[r2SCAN] Zn4AlPS4 [I-4]: formation enthalpy = -0.91 eV per atom
[r2SCAN] magnesium fluoride [P-31m]: formation enthalpy = -3.79 eV per atom; vs experiment: MgF2 (P42/mnm): formation enthalpy = -1124 kJ/mol (298 K, fluorine bomb calorimetry)
[r²SCAN+rVV10] Zn2Al3Sb3Te2 [C2]: formation enthalpy = -0.33 eV per atom
[r²SCAN+rVV10] LiInSi2As4 [Pc]: formation enthalpy = -0.30 eV per atom
[r2SCAN] Nb5Ga3 [I4/mcm]: formation enthalpy = -0.41 eV per atom; vs experiment: formation enthalpy = -212 kJ/mol, or -0.275 eV per atom (give or take 0.018, by direct synthesis calorimetry)
[HSE06] SnSiO4 [Cmcm]: formation enthalpy = -2.18 eV per atom
[r2SCAN] Ag3V5O14 [P31m]: formation enthalpy = -1.99 eV per atom
[r²SCAN+rVV10] Li2CoRhO4 [R-3m]: formation enthalpy = -1.59 eV per atom
[r2SCAN] Co2(CN2)3 [R-3c]: formation enthalpy = 0.16 eV per atom
[r2SCAN] thoreaulite (SnTa2O6): formation enthalpy = -2.74 eV per atom
[optB86b-vdW] AgTe3 [R-3m]: formation enthalpy = 0.03 eV per atom
[r²SCAN+rVV10] YNi4As2 [P42/mnm]: formation enthalpy = -0.67 eV per atom
[r2SCAN] Re2C [P63/mmc]: formation enthalpy = 0.15 eV per atom
[r2SCAN] Mg3In [Fm-3m]: formation enthalpy = -0.06 eV per atom
[rev-vdW-DF2] CuGaCl4 [P-42c]: formation enthalpy = -1.03 eV per atom
[r2SCAN] Li2CoRhS4 [P2/m]: formation enthalpy = -0.93 eV per atom